## FeCo2Te4 (C2/m, #12)
revPBE results
electronic density of states near the Fermi level (within about 0.2 eV): 0.732 states/eV per atom
spin polarization near E_F: -21.38 %
maximum local spin moment: 1.555 μ_B

## β-mercuric sulfide
r2SCAN results
compression modulus: 59 GPa
experiment: HgS (phase not stated): bulk modulus 68.6 GPa

## NbMo (R-3m, #166)
PBE results
D_calc: 9.053 g/cm^3
mean nearest-neighbour distance: 2.740 Å
a-axis length: 3.109 Å
cell parameter along the c axis: 12.42 Å
avg. NN distance at the Nb site (12 neighbors): 2.924 Å

## Cs2FI (R-3m), at 6 GPa
PBE results
calculated lowest direct bandgap: 3.750 eV

## hexagonal close-packed iridium
TPSS results
electronic density of states near the Fermi level (within about 0.2 eV): 1.164 states/eV per atom
average v_F: 5.465 10⁵ m/s

## Ba2EuGe2 (P43212)
PBE+U results
net magnetization: 0.00 μ_B/atom

## IrPdCo2Ge4 (Pm, #6)
RPBE results
remark: doubtful: it includes the strain energy of another functional's geometry
formation enthalpy: -0.16 eV atom⁻¹

## In2GaAsSb2 (Pm, #6)
LDA results
remark: doubtful: it includes the strain energy of another functional's geometry
formation enthalpy: -0.10 eV atom⁻¹

## ordered Hf0.75Zr0.25O2 (Amm2, #38)
MACE-MPA-0 (machine-learned potential) results
energy relative to the ordered I-42m structure: -0.082 meV atom⁻¹

## Ca2YTaF12 (C222)
BLYP results
remark: doubtful: it includes the strain energy of another functional's geometry
formation enthalpy: -3.82 eV atom⁻¹

## LiInSn2O6 (Pmm2), -0.5% biaxial strain in the (001) plane
MACE-MPA-0+D3(BJ) (machine-learned potential) results
average volume per atom: 13.9 Å³ per atom

## rhombohedral Sb (R-3m), -2.4% biaxial strain in the (0001) plane
PBE+D3 results
average v_F: 6.202 10⁵ m/s
E(ε) − E(0): 10.83 meV atom⁻¹
average in-plane normal stress (+ tensile, − compressive): -2.117 GPa

## zinc-blende aluminum nitride
PBEsol results
remark: doubtful
direction-averaged hole mass m_h (harmonic mean): 0.654 m₀

## GaP (R-3m)
PBE results
G_Hill: 49.99 GPa
Young's modulus (Voigt–Reuss–Hill average): 120.9 GPa
energy relative to zinc blende: 129.4 meV atom⁻¹
ν (Hill average): 0.209
empirical Vickers hardness estimate: 7.549 GPa
experiment: GaP (F-43m): shear modulus 56.5 GPa, Young's modulus 142 GPa, Poisson's ratio 0.31 (single crystal); GaP (zincblende, F-43m): hardness 9.22 GPa

## zinc-blende aluminum arsenide (F-43m, #216)
r2SCAN+D3(BJ) results
average volume per atom: 22.6 Å³ per atom
experiment: volume 22.67 Å³/atom (diffraction)

## zinc manganite (Imma, #74), -1% (001) biaxial strain
PBE results
a-axis length: 5.807 Å
b lattice parameter: 5.913 Å
cell parameter along the c axis: 8.814 Å
D_calc: 5.251 g/cm^3
mean nearest-neighbour distance: 1.956 Å
minimum first-shell distance around O: 1.919 Å
experiment: unstrained ZnMn2O4 (hetaerolite, I41/amd): density 5.2 g/cm³